DFT results

We ran PET-OMat-S+D3(BJ) (machine-learned potential) on AlB3N4 (P-6m2) and found that its formation energy is -0.6 eV per atom.

When cobalt palladium silicide (Co3PdSi4) (R3, rhombohedral) is calculated with PET-OMat-S (machine-learned potential), the formation energy is -0.5 eV per atom.

When ordered GaP0.5Sb0.5 (P-4m2, tetragonal) is calculated with MACE-MPA-0+D3(BJ) (machine-learned potential), the formation energy is -0.2 eV per atom.

We ran revPBE on Cu3AsSe3S (R3m, rhombohedral) and found that its formation energy is 0.0 eV per atom.

When barium tin phosphide (BaSn2P2) (I4/mmm, tetragonal) is calculated with PW91, the formation energy is -0.3 eV per atom.

When GaTaAs2Br2 (Pm, monoclinic) is calculated with rev-vdW-DF2 (remark: doubtful: it includes the strain energy of another functional's geometry), the formation energy is -0.4 eV per atom.

When CuGaO2 (copper gallium oxide) (R3m, rhombohedral) is calculated with WC, the formation energy is -1.1 eV per atom.

When Cd2ZnCl6 (P-3m1) is calculated with PET-OMAD-S+D3(BJ) (machine-learned potential), the formation energy is -1.2 eV per atom.

When HfZrSi2O8 (Pm, monoclinic) is calculated with RPBE (remark: doubtful: it includes the strain energy of another functional's geometry), the formation energy is -2.7 eV per atom.

We ran optB88-vdW on barium tantalum oxide (BaTaO3) (Pm-3m, cubic) and found that its formation energy is -3.4 eV per atom.

When Al3NAs2 (I-4m2, tetragonal) is calculated with PW91, the formation energy is -0.5 eV per atom.

When ordered Hf0.5Ti0.5O2 (Pmmn, orthorhombic) is calculated with PBE, the formation energy is -3.1 eV per atom. Experiment gives HfTiO4 (orthorhombic alpha-PbO2 type, disordered, Pbcn) a formation enthalpy of -2034 kJ/mol (powder, 298 K, oxide-melt solution calorimetry with tabulated oxide enthalpies).